First-principles data

crystal  symmetry  case  functional  remark  result  experiment
K2Te  Fm-3m  -  HSE06@PBE  -  calculated bandgap 3.0 eV  -
VTaNbC3  I4mm, tetragonal  -  DFT (PBEsol)  without LO-TO splitting  ω_max(Γ) 751 cm-1  -
zinc-blende InP  F-43m  at 6 GPa  PBEsol+D3(BJ)  -  average volume per atom 23 Å3/atom  InP (F-43m) at ambient pressure: volume = 25.03 Å³/atom (diffraction)
cubic BaF2  Fm-3m  -  GLLB-SC  -  calculated E_g (direct) 12.75 eV  smallest direct gap = 11.0 eV (fluorite, single crystal, Γ15-Γ1 interband transition, above exciton peak, reflection spectra)
CaF2-type PtGa2  -  +1% (110) biaxial strain  DFT (PBE)  doubtful  E_strained − E_unstrained 1.992 meV/atom  -
beta-Li3N  P6_3/mmc, hexagonal  -  DFT (r2SCAN)  -  theoretical density 1.714 g/cc; mean nearest-neighbor separation 2.046 Å; cell parameter a 3.524 Å; lattice constant c 6.276 Å; avg. NN distance at the N site (11 neighbors) 2.185 Å  a = 3.552, c = 6.311 Å (powder, 293 K); Li3N (hexagonal, P6/mmm): density = 1.2954 g/cm³
InBN2  P-4m2, tetragonal  -  SevenNet-0 (machine-learned potential)  -  lowest optical-branch frequency at the BZ center (negative for an imaginary mode) 155.5 cm-1  -
stishovite (SiO2)  P4_2/mnm, tetragonal  uniaxial strain ε = +2% along [100]  DFT (PBEsol)  -  bulk elastic modulus 278 GPa  unstrained SiO2 (stishovite, P42/mnm): bulk modulus = 314 GPa (isothermal)
LiZnP  F-43m, cubic  uniaxial strain ε = -0.5% along [001]  PBE0  -  calculated bandgap 2.6 eV  unstrained LiZnP (F-43m): band gap = 2.04 eV (direct)
PdTe2  P-3m1, trigonal  +1.6% biaxial strain in (0001), no Poisson relaxation  DFT (PBE)  -  density of states within about 0.2 eV of the Fermi energy 0.469 states/eV per atom; Fermi-surface average of v_F 6.717 10⁵ m/s  -
LiBSiO4  I-4, tetragonal  external pressure of 15 GPa  DFT (PBEsol)  -  average volume per atom 8 Å3/atom  LiBSiO4 (I-4) at ambient pressure: volume = 9.29 Å³/atom (diffraction)
TaMo2  I4/mmm, tetragonal  -  DFT (r2SCAN)  without LO-TO splitting  ω_max(Γ) 280 cm-1  -
CsCl-type CoAl  -  -  DFT (PBEsol)  -  theoretical density 6.345 g/cc; mean nearest-neighbor separation 2.444 Å; cell parameter a 2.823 Å; avg. NN distance at the Co site (12 neighbors) 2.570 Å  density = 6.04 g/cm³ (given as specific gravity), a = 2.86 Å
TiHfCP  P3m1, trigonal  -  PET-MAD-S 1.6 (machine-learned potential)  -  bulk elastic modulus 167 GPa  -
CdPdF6  R-3  -  DFT (PBEsol)  -  average volume per atom 14 Å3/atom  volume = 13.40 Å³/atom (diffraction)
ordered Mg0.5Zn0.5O  R3m, rhombohedral  uniaxial strain ε = +1.5% along [11-20]  PBE+D3  -  E_strained − E_unstrained 0.898 meV/atom; stress along the uniaxial loading direction (positive for tension) 1.527 GPa  -